Calculated properties

crystal	symmetry	theory	result	experimental value
Ca2YMg3	#123	PET-MAD-S 1.6 (machine-learned potential)	E_f -0.09 eV/atom	-
NbSi2	Cmcm	r2SCAN+rVV10	volume per atom 14.9 A^3/atom	NbSi2 (P6222): volume = 14.60 Å³/atom (diffraction)